Task: estimate the HSE06 hybrid DFT result for intermetallic MgLaYAl (P4/nmm, #129).
Answer: calculated energy band gap 0.00 eV

Task: estimate the GW (G₀W₀@r²SCAN) result for 4H-silicon carbide (P6₃mc, #186) (shear strain of +1.5% between the [11̄00] and [112̄0] directions).
Answer: calculated smallest valence-to-conduction band gap at the same k-point 4.488 eV
Experiment gives unstrained SiC (3C, F-43m) a smallest direct gap of 5.8 eV (X5v-X1c critical point transition, assigned with band calculation, reflectivity).

Q: What does HSE06@PBE give for aluminium phosphate (P6₄22, #181) (-2% (0001) biaxial strain)?
A: The calculated energy band gap is 7.48 eV.
Experimentally, unstrained AlPO4 (phase not stated) has an optical gap of 8.1 eV.

Task: estimate the SOGGA result for intermetallic Ca₂Rh₃Zn (R3̄m, #166) (uniaxial [0001] strain of -1%).
Answer: density of states within about 0.2 eV of the Fermi energy 0.876 states/eV per atom, energy relative to the unstrained structure 0.920 meV atom⁻¹ and uniaxial normal stress (compression negative) -1.722 GPa

Task: estimate the GGA-PBEsol result for AlInBi₄Se₈ (aluminum indium bismuth selenide) (P2/m, #10) (uniaxial [100] strain of +1%) (remark: doubtful: it relaxed to a cell whose proportions differ from the given one's by over 8%).
Answer: density of states within about 0.4 eV of the Fermi energy 0.394 states/eV per atom, energy relative to the unstrained structure 0.353 meV atom⁻¹ and uniaxial normal stress (compression negative) 0.482 GPa

Q: What does r2SCAN meta-GGA give for intermetallic BaNdPt₄ (F4̄3m, #216)?
A: The density of states within about 0.2 eV of the Fermi energy is 1.120 states/eV per atom, the DOS spin polarization near E_F is 37.57 % and the highest spin magnetic moment among all atomic sites is 2.934 μ_B.

Q: What does PET-OMat-S (machine-learned potential) give for pyrite iridium dioxide (-1.5% (001) biaxial strain)?
A: The energy relative to the unstrained structure is 6.211 meV atom⁻¹ and the average in-plane stress (σ_xx + σ_yy)/2 (tensile > 0) is -6.759 GPa.

Q: What does r2SCAN meta-GGA give for ordered Si₀.₂₅Ge₀.₇₅ (P4̄m2, #115) (remark: without LO-TO splitting)?
A: The maximum zone-center phonon frequency (no LO-TO splitting) is 403 cm-1.

Task: estimate the r2SCAN meta-GGA result for MgHgCd2Te4 (R3m).
Answer: E_form -0.59 eV per atom

Task: estimate the HSE06 hybrid DFT result for Mg₄Zn₃CdSe₈ (magnesium zinc cadmium selenide) (C2, #5) (uniaxial [001] strain of +3%).
Answer: d_max from Se to its first coordination shell 2.646 angstrom and ⟨ε_⊥⟩ -1.004 %

Q: What does r²SCAN+rVV10 give for 2H-MoTe2 (P63/mmc)?
A: The calculated smallest valence-to-conduction band gap at the same k-point is 1.081 eV.
When it is measured, the smallest direct gap is 1.03 eV (room-temperature photoluminescence).

Task: estimate the GGA-PBEsol result for intermetallic TiTaCo₂Al₄ (Pmm2, #25).
Answer: atomic volume 13.9 Å³/atom